LDA predicts that CdAlInO₄ (space group Imma) has a V/N of 11.9 Å3/atom.
GGA-PBEsol predicts that MgCoF₄ (space group Cmmm) has a V/N of 11.3 Å3/atom.
PET-MAD-S 1.6 (machine-learned potential) gives Hf₂Au₃In₃ (space group P4̄m2) a V/N of 19.6 Å3/atom.
PBE+D3(BJ) predicts that epsilon-InSe has a V/N of 29.3 Å3/atom.
GGA-PBEsol gives 4H-SiC (space group P6₃mc) a V/N of 10.4 Å3/atom. When SiC (24-layer polytype, R3m) is measured, the volume is 10.37 Å³/atom (diffraction).
MS2 gives cubic Li₂S a V/N of 15.2 Å3/atom. As measured, it has a volume of 15.62 Å³/atom (diffraction).
GGA-PBEsol gives KInTe₂ (space group I4/mcm) a V/N of 33.3 Å3/atom. When it is measured, the volume is 33.53 Å³/atom (diffraction).
r²SCAN predicts that SrCaTi₂O₆ (space group Fm3̄m) has a V/N of 11.7 Å3/atom.
PET-OMat-S (machine-learned potential) predicts that Be (space group Cmcm) has a V/N of 7.8 Å3/atom. In experiments on Be (P63/mmc), the volume is 8.11 Å³/atom (diffraction).
PET-OMat-S (machine-learned potential) predicts that SnCSi₄ (space group Cm) has a V/N of 19.8 Å3/atom.
GGA-PBE predicts that In₄AlGaN₆ (space group Cm) has a V/N of 14.3 Å3/atom.
PET-OMat-S (machine-learned potential) predicts that In₂AlSb₂As (space group Imm2) has a V/N of 31.7 Å3/atom.
MACE-MPA-0 (machine-learned potential) gives ZrSiSe (space group P4/nmm) a V/N of 18.6 Å3/atom. In experiments on it, the volume is 18.30 Å³/atom (diffraction).
GGA-PBE gives In₄GaAs₃Sb₂ (space group Cm) a V/N of 31.0 Å3/atom.
rigid-ion Morse (force field) gives TiSnO₄ (space group I4̄m2) a V/N of 12.3 Å3/atom.
PET-MAD-S 1.6 (machine-learned potential) gives β-Si₃N₄ (space group P6₃/m) a V/N of 10.4 Å3/atom. Experimentally, it has a volume of 10.39 Å³/atom (200 K, diffraction).